| formula | symmetry | system | method | mean atomic volume [A^3/atom] | observed |
|---|---|---|---|---|---|
| InGaN2 | P-3m1 | - | DFT (PBEsol) | 13.1 | - |
| SbS | P-3m1 | - | r²SCAN+D3(BJ) | 25.6 | - |
| Ti10ON | P-1 | -1% uniaxial strain along [001] | hybrid DFT (HSE06) | 14.7 | - |
| C3H9ClSi | P21/m, no. 11 | +1% biaxial strain in the (100) plane | rVV10 | 10.8 | unstrained C3H9ClSi (P21/m): volume 11.72 Å³/atom (157 K, diffraction) |